Simulation summary

Within PET-MAD-S 1.6 (machine-learned potential), K3F2Cl [P-3m1] (remark: without LO-TO splitting) is found to have a highest-frequency Γ mode without LO–TO splitting of 254 cm⁻¹. cubic LiScNiSi [F-43m] (ε_biax = +2.4% in the (001) plane) was studied in rev-vdW-DF2 (remark: without LO-TO splitting), where its highest-frequency Γ mode without LO–TO splitting equals 436 cm⁻¹. tetragonal BeHg3Te4 [I-42m] was studied in PBEsol (remark: without LO-TO splitting), where its highest-frequency Γ mode without LO–TO splitting equals 428 cm⁻¹. Sr3GaO [Pm-3m] was studied in PBEsol (remark: without LO-TO splitting), where its highest-frequency Γ mode without LO–TO splitting equals 245 cm⁻¹. tetragonal AlB4N5 [I-4m2] (-1% [110] uniaxial strain) was studied in PBEsol (remark: without LO-TO splitting), where its highest-frequency Γ mode without LO–TO splitting equals 1195 cm⁻¹. Within LDA, hexagonal CsPbCO3F [P-6m2] (ε_biax = +1.5% in the (0001) plane) (remark: without LO-TO splitting) is found to have a highest-frequency Γ mode without LO–TO splitting of 1440 cm⁻¹. In the lab, unstrained CsPbCO3F (P-6m2) shows a highest zone-centre phonon of 1407 cm⁻¹ (vibrational spectroscopy). In2TiO5 [Cmcm] was studied in r²SCAN (remark: without LO-TO splitting), where its highest-frequency Γ mode without LO–TO splitting equals 790 cm⁻¹. monoclinic tantalum pentoxide [C2/m] (under 3 GPa pressure) was studied in r²SCAN (remark: without LO-TO splitting), where its highest-frequency Γ mode without LO–TO splitting equals 997 cm⁻¹. tetragonal Ba2Al7Si [P-4m2] was studied in PBEsol (remark: without LO-TO splitting), where its highest-frequency Γ mode without LO–TO splitting equals 351 cm⁻¹. Within optB88-vdW, orthorhombic Ta2PtPd [Cmmm] ((001) biaxial strain, ε∥ = +1.5%, ε⊥ = 0) (remark: without LO-TO splitting) is found to have a highest-frequency Γ mode without LO–TO splitting of 180 cm⁻¹. rhombohedral Mg2LaNbO6 [R3] was studied in SevenNet-0 (machine-learned potential) (remark: without LO-TO splitting), where its highest-frequency Γ mode without LO–TO splitting equals 679 cm⁻¹. La4Pt3O8 [I4/mmm] was studied in r²SCAN (remark: without LO-TO splitting), where its highest-frequency Γ mode without LO–TO splitting equals 581 cm⁻¹. monoclinic TaPt5 [C2/m] ((001) biaxial strain, ε∥ = +3%, ε⊥ = 0) was studied in EAM (force field) (remark: without LO-TO splitting), where its highest-frequency Γ mode without LO–TO splitting equals 141 cm⁻¹. orthorhombic Cs2Pd3Se4 [Fmmm] was studied in HSE06 (remark: without LO-TO splitting), where its highest-frequency Γ mode without LO–TO splitting equals 251 cm⁻¹. tetragonal TiW2Sb [P4_2/mmc] was studied in PBEsol (remark: without LO-TO splitting), where its highest-frequency Γ mode without LO–TO splitting equals 346 cm⁻¹. Within MACE-MPA-0 (machine-learned potential), rhombohedral ScZn3GaSe6 [R3m] (remark: without LO-TO splitting) is found to have a highest-frequency Γ mode without LO–TO splitting of 283 cm⁻¹. orthorhombic sulfur dioxide [P2_12_12_1] (shear strain of +4.5% between the [001] and [010] directions) was studied in PET-MAD-S 1.6+D3(BJ) (machine-learned potential) (remark: without LO-TO splitting), where its highest-frequency Γ mode without LO–TO splitting equals 1322 cm⁻¹. When unstrained SO2 (Aea2) is measured, the highest zone-centre phonon is 1322 cm⁻¹ (infrared absorption). Within PBEsol, monoclinic NaAgF2 [P2_1/m] (+2% [100] uniaxial strain) (remark: without LO-TO splitting) is found to have a highest-frequency Γ mode without LO–TO splitting of 300 cm⁻¹. tetragonal AgBGeO4 [I-4] was studied in PBEsol (remark: without LO-TO splitting), where its highest-frequency Γ mode without LO–TO splitting equals 908 cm⁻¹. tetragonal AuFe2Zn [P4/mmm] was studied in PBEsol (remark: without LO-TO splitting), where its highest-frequency Γ mode without LO–TO splitting equals 252 cm⁻¹. Within PBEsol, tetragonal Sc2Pt4Cu2B [I4/mmm] (remark: without LO-TO splitting) is found to have a highest-frequency Γ mode without LO–TO splitting of 633 cm⁻¹. GaAl3PAs3 [Cm] was studied in r²SCAN (remark: without LO-TO splitting), where its highest-frequency Γ mode without LO–TO splitting equals 418 cm⁻¹. Within r2SCAN+rVV10, rhombohedral ScInSb2S6 [R3m] (remark: without LO-TO splitting) is found to have a highest-frequency Γ mode without LO–TO splitting of 338 cm⁻¹. trigonal MgLaNi2Zn2 [P-3m1] was studied in SevenNet-0 (machine-learned potential) (remark: without LO-TO splitting), where its highest-frequency Γ mode without LO–TO splitting equals 235 cm⁻¹.